Calculated properties

Within PBE+D3(BJ), Sn$_{4}$S$_{5}$Se$_{3}$ (No. 156) is found to have an average volume per atom of 24 Å^3/atom.
Experimentally, InP (F-43m) has a shear modulus of 34.3 GPa (isotropic average of measured elastic constants). Experimentally, InP (zincblende, F-43m) has a Young's modulus of 93.8 GPa (isotropic polycrystal average). WZ InP was studied in GFN1-xTB (tight binding), where its VRH shear modulus G equals 25.53 GPa, its Hill Young's modulus E$_{H}$ equals 68.04 GPa, its c$_{11}$ equals 103.5 GPa, its c$_{12}$ equals 52.02 GPa, its c$_{13}$ equals 43.26 GPa and its c$_{33}$ equals 126.8 GPa.
Ca$_{2}$BiTaO$_{6}$ (No. 123) was studied in DFT-PBE, where its formation energy from the elements equals -2.1 eV/atom.
Experiment gives Cu2Se (F-43m) a volume of 16.60 Å³/atom (diffraction). Within PET-OMat-S (machine-learned potential), Cu$_{2}$Se (No. 224) is found to have an average volume per atom of 24 Å^3/atom.
Within PW91, rock-salt AgBr (Fm-3m) (+1% biaxial strain in the (111) plane) is found to have a minimum optical phonon frequency ω$_{min}$ at the Γ point (imaginary modes negative) of 66.54 cm-1.
TiWO$_{5}$ (No. 38) was studied in DFT (r2SCAN), where its density of states N(E) averaged over approximately E$_{F}$ ± 0.2 eV equals 0.069 states/eV per atom.
Zr$_{3}$TiSnAl$_{3}$ (No. 6) was studied in r2SCAN+D3(BJ), where its calculated band gap equals 0.0 eV.
Within MACE-MPA-0 (machine-learned potential), LaTaCoAu (Amm2) is found to have a minimum optical phonon frequency ω$_{min}$ at the Γ point (imaginary modes negative) of 53.64 cm-1.
Within DFT-PBEsol, Ru$_{3}$Ir (No. 25) (remark: doubtful) is found to have a mean Fermi velocity ⟨v$_{F}$⟩ of 5.453 10⁵ m/s.
niccolite (NiAs) (at 10 GPa) was studied in DFT (r2SCAN), where its density of states N(E) averaged over approximately E$_{F}$ ± 0.2 eV equals 0.461 states/eV per atom and its mean Fermi velocity ⟨v$_{F}$⟩ equals 6.125 10⁵ m/s.
Within SevenNet-l3i5 (machine-learned potential), Ti12BCSi4 (P-62m) is found to have an average volume per atom of 14 Å^3/atom.
CoAuC$_{4}$ (No. 166) was studied in DFT (LDA), where its density of states N(E) averaged over approximately E$_{F}$ ± 0.2 eV equals 0.399 states/eV per atom.
HfTiSi$_{4}$ (No. 22) was studied in DFT-PBE, where its formation energy from the elements equals -0.5 eV/atom.
Cd2ZnS3 (Imm2) (at 1.5 GPa) was studied in r2SCAN+D4 (remark: without LO-TO splitting), where its highest phonon wavenumber at q = 0 (without LO–TO splitting) equals 330 cm-1.
CdHg$_{2}$ZnTe$_{4}$ (No. 25) was studied in SevenNet-0 (machine-learned potential), where its VRH shear modulus G equals 10.73 GPa and its Hill Young's modulus E$_{H}$ equals 29.32 GPa.
A sheet of CuI was studied in DFT-PBE, where its EA equals 2.7 eV.
Within DFT-PBE, BaPbSi2O6 (Amm2) (remark: doubtful: it relaxed to a cell whose proportions differ from the given one's by over 8%) is found to have a m$_{e}$* of 0.84 m_e.
Within DFT-PBE, Ba$_{2}$Hf$_{2}$N$_{3}$H$_{3}$ (No. 115) is found to have a calculated density of 7.385 g/cm3, a mean nearest-neighbor separation of 2.271 angstrom, a cell length a of 4.184 angstrom, a lattice constant c of 8.690 angstrom and an avg. NN distance at the H site (2 neighbors) of 2.175 angstrom.
Within GFN1-xTB (tight binding), Ga$_{3}$Al$_{3}$As$_{5}$Sb (No. 8) is found to have an average volume per atom of 24 Å^3/atom.
Within PET-MAD-S 1.6 (machine-learned potential), SnSi4C5 (R3m) (at 12 GPa) is found to have an average volume per atom of 11 Å^3/atom.
Within SevenNet-0 (machine-learned potential), Zn4SSeTe2 (Pm) (at 1.5 GPa) is found to have an average volume per atom of 25 Å^3/atom.
Within PET-OMAD-S (machine-learned potential), Ga$_{5}$As$_{3}$Sb$_{2}$ (No. 8) (-2.25% biaxial strain in the (001) plane) is found to have a strain energy E$_{s}$ of 8.213 meV per atom and a mean in-plane stress (negative in compression) of -2.424 GPa.
Within PW91, Sn$_{4}$CuAu$_{3}$ (No. 164) (+2% biaxial strain in the (0001) plane) (remark: doubtful: it includes the strain energy of another functional's geometry) is found to have a strain energy E$_{s}$ of 5.797 meV per atom.
Within B3LYP, ScInGaN$_{3}$ (No. 44) (+2.4% biaxial strain in the (001) plane) is found to have a calculated direct band gap of 2.965 eV.